Calculated properties

When CdZn2S2Se (C222) is calculated with Stillinger-Weber (force field) (remark: doubtful: it relaxed to a cell whose proportions differ from the given one's by over 8%; without LO-TO splitting), the highest zone-center phonon frequency is 381 cm-1.
When monoclinic Al₂Te₃ (Cc, No. 9) (P = 2 GPa) is calculated with r2SCAN+D3(BJ) (remark: without LO-TO splitting), the highest zone-center phonon frequency is 374 cm-1.
We ran DFT-PBEsol on Ni3ZnC (Pm-3m) (+0.8% biaxial strain in the (001) plane) (remark: without LO-TO splitting) and found that its highest zone-center phonon frequency is 660 cm-1.
When rhombohedral Ga₂Te₃ (R3̄m, No. 166) is calculated with rVV10 (remark: without LO-TO splitting), the highest zone-center phonon frequency is 154 cm-1.
When monoclinic CoCu₂ (C2/m, No. 12) (at the lattice parameters of IrCu₂) is calculated with DFT-PBEsol (remark: without LO-TO splitting), the highest zone-center phonon frequency is 231 cm-1.
When orthorhombic ordered Ga₀.₄Al₀.₆P₀.₈As₀.₂ (Imm2, No. 44) (P = 8 GPa) is calculated with PET-OMAD-S (machine-learned potential) (remark: without LO-TO splitting), the highest zone-center phonon frequency is 495 cm-1.
We ran DFT-PBEsol on rhombohedral ordered Mg₀.₂₅Cd₀.₇₅S₀.₅Se₀.₅ (R3m, No. 160) (remark: without LO-TO splitting) and found that its highest zone-center phonon frequency is 298 cm-1.
When orthorhombic PbLaAuSeTe₂ (Cmcm, No. 63) (at the lattice parameters of PbLaAgSeTe₂) is calculated with DFT-HSE06 (remark: without LO-TO splitting), the highest zone-center phonon frequency is 149 cm-1.
When cubic ScHfMo₄ (F4̄3m, No. 216) is calculated with PET-OMat-S (machine-learned potential) (remark: without LO-TO splitting), the highest zone-center phonon frequency is 323 cm-1.
We ran DFT-r2SCAN on orthorhombic Sc₃Se₂S (Immm, No. 71) (remark: without LO-TO splitting) and found that its highest zone-center phonon frequency is 365 cm-1.
When rhombohedral Mo₂WB₆ (R3̄m, No. 166) is calculated with DFT-HSE06 (remark: without LO-TO splitting), the highest zone-center phonon frequency is 903 cm-1.
When tetragonal Zr₂N (I4₁/amd, No. 141) is calculated with DFT-PBEsol (remark: without LO-TO splitting), the highest zone-center phonon frequency is 549 cm-1.
When cubic ZrNb (Fd3̄m, No. 227) is calculated with MACE-MPA-0 (machine-learned potential) (remark: without LO-TO splitting), the highest zone-center phonon frequency is 141 cm-1.
We ran DFT-HSE06 on tetragonal Ta₅Rh (P4/mmm, No. 123) ((001) plane strained biaxially by +2%) (remark: without LO-TO splitting) and found that its highest zone-center phonon frequency is 186 cm-1.
When tetragonal ordered MgSn₀.₅Ge₀.₅N₂ (I4̄, No. 82) is calculated with DFT-r2SCAN (remark: without LO-TO splitting), the highest zone-center phonon frequency is 711 cm-1.
We ran EAM (force field) on tetragonal CoFe₈ (I4/mmm, No. 139) (remark: without LO-TO splitting) and found that its highest zone-center phonon frequency is 238 cm-1.
We ran DFT-r2SCAN on Cd5S2Se3 (R3m) (-1% biaxial strain in the (0001) plane) (remark: without LO-TO splitting) and found that its highest zone-center phonon frequency is 292 cm-1.
When rhombohedral CsNbBr₆ (R3̄m, No. 166) is calculated with DFT-PBEsol (remark: without LO-TO splitting), the highest zone-center phonon frequency is 243 cm-1.
We ran DFT-HSE06 on Zr2Co (I4/mcm) (remark: without LO-TO splitting) and found that its highest zone-center phonon frequency is 212 cm-1.
When rhombohedral Y₂B (R3̄m, No. 166) is calculated with DFT-PBEsol (remark: without LO-TO splitting), the highest zone-center phonon frequency is 437 cm-1.
We ran DFT-r2SCAN on HfRuRhGa (F-43m) (+4.5% biaxial strain in the (001) plane) (remark: without LO-TO splitting) and found that its highest zone-center phonon frequency is 220 cm-1.
We ran DFT-r2SCAN on monoclinic AlNbO₄ (P2/c, No. 13) ((100) plane strained biaxially by +1%) (remark: without LO-TO splitting) and found that its highest zone-center phonon frequency is 843 cm-1.
We ran r2SCAN+D3(BJ)-ATM on tetragonal MgY₂ZrN₄ (I4̄2m, No. 121) (remark: without LO-TO splitting) and found that its highest zone-center phonon frequency is 680 cm-1.
When tetragonal SrAuCuGe₂ (I4̄m2, No. 119) ((001) plane strained biaxially by +2.25%) is calculated with DFT-r2SCAN (remark: without LO-TO splitting), the highest zone-center phonon frequency is 205 cm-1.
When tetragonal MgAg₂SiTe₄ (I4̄2m, No. 121) ((100) plane strained biaxially by -2%) is calculated with DFT-PBEsol (remark: without LO-TO splitting), the highest zone-center phonon frequency is 348 cm-1.
We ran PET-OMat-S (machine-learned potential) on tetragonal LaMoNAs (P4/nmm, No. 129) (remark: without LO-TO splitting) and found that its highest zone-center phonon frequency is 582 cm-1.
We ran rVV10 on monoclinic CH₄ (C2/c, No. 15) (P = 2 GPa) (remark: without LO-TO splitting) and found that its highest zone-center phonon frequency is 3103 cm-1.
When hexagonal WPt₅ (P6̄2m, No. 189) is calculated with DFT-r2SCAN (remark: without LO-TO splitting), the highest zone-center phonon frequency is 184 cm-1.
We ran PET-OMat-S (machine-learned potential) on tetragonal Sn₃Si₁₁ (I4̄m2, No. 119) (remark: without LO-TO splitting) and found that its highest zone-center phonon frequency is 467 cm-1.
We ran DFT-PBEsol on rhombohedral perovskite KNbO₃ (remark: without LO-TO splitting) and found that its highest zone-center phonon frequency is 568 cm-1. Experimentally, it has a highest zone-centre phonon of 600 cm⁻¹ (A1(TO) frequency).
We ran DFT-PBEsol on cubic CoPdSi (F4̄3m, No. 216) (remark: without LO-TO splitting) and found that its highest zone-center phonon frequency is 381 cm-1.
When rhombohedral LaZnAsN (R3m, No. 160) is calculated with DFT-PBEsol (remark: without LO-TO splitting), the highest zone-center phonon frequency is 520 cm-1.